Within r²SCAN, Nd2O5C [Cmcm] is found to have a bulk modulus of 128 GPa.
perovskite ScGdO3 was studied in r²SCAN (remark: with a line 84% as strong at 373 cm⁻¹), where its frequency of the strongest infrared line equals 337 cm⁻¹.
Cs2KCuF6 [Fm-3m] was studied in r²SCAN+U, where its largest atomic moment equals 1.23 μB, its magnetisation equals 0.00 T and its lead of parallel spins over the best other order equals -1 meV per magnetic atom.
Within derived from AMSET without the carriers' screening of phonons (r²SCAN's bands fitted to HSE06's, with spin-orbit coupling), and from the phonons' Boltzmann equation (r²SCAN+rVV10), Ga2TeSe2 [I41md] is found to have a peak figure of merit with holes at 300 K for the calculated lattice of 0.0246.
Within r²SCAN, RhMnAs [P-62m] is found to have a largest atomic moment of 3.94 μB, a magnetisation of 0.00 T, a size of the spin polarisation at Fermi level of 0.00 % and a lead of parallel spins over the best other order of -15 meV per magnetic atom. Measurements on it find an ordered moment of 3.55 μB (for Mn, roughly, at 6 K, by neutron diffraction).
Within derived from AMSET without the carriers' screening of phonons (r²SCAN's bands fitted to HSE06's, with spin-orbit coupling), and from the phonons' Boltzmann equation (r²SCAN), GaLaSe2 [Pm] is found to have a peak figure of merit with electrons at 300 K for the calculated lattice of 0.065.
Within r²SCAN with the gap of HSE06, with independent particles, IrSrO4 [C2/c] is found to have a film's extinction coefficient k at 193 nm of 0.55 and a film's refractive index n at 193 nm of 2.04.
TiGeO4 [I41md] was studied in HSE06, where its theoretical least direct gap equals 3.16 eV and its theoretical band gap with spin-orbit coupling equals 3.16 eV.
Within G0W0@r²SCAN, YSiB [P-6m2] is found to have a lifetime of electrons at 2 eV by G0W0 of 14.5 fs, an inelastic mean free path of electrons at 2 eV by G0W0 of 10.3 nm, an inelastic mean free path of electrons at 5 eV by G0W0 of 1.6 nm, a lifetime of holes at 2 eV by G0W0 of 15.1 fs and an inelastic mean free path of holes at 2 eV by G0W0 of 7.9 nm.
orthorhombic As2O5 was studied in r²SCAN+rVV10, where its theoretical band gap equals 2.7 eV.
The (010) face of ZnHg2S3 [Imm2] was studied in r²SCAN+rVV10, where its ionization potential equals 5.9 eV.
ZnCu2GeTe3S [Cm] was studied in HSE06, where its theoretical least direct gap equals 0.72 eV, its density equals 5.62 g/cm³ and its energy above competing phases equals 43 meV/atom.
Within HSE06 with independent particles, rock-salt SrO is found to have a Abbe number on HSE06's bands of 37.7, an electronic permittivity by independent particles on HSE06's bands of 3.23 and an absorption coefficient at 193 nm on HSE06's bands of 23.50 per μm. When it is measured, the electronic permittivity is 3.31 (NaCl type).
GaP was studied in an optimally tuned hybrid (PBE-based, with a spin-orbit correction), where its theoretical excess of the least direct gap over the band gap, by the optimally tuned hybrid equals 0.47 eV.
Within r²SCAN+DMFT at 600 K with no U on the anions, paramagnetic, at long wavelengths, In3CrO6 [Ia-3] (double counting: following, bands: r2scan, kelvin: 600, wavelength: 633) is found to have a long-wave refractive index by DMFT of 2.236.
Within r²SCAN, InNb2O6 [C2/m] is found to have a bulk modulus of 84 GPa.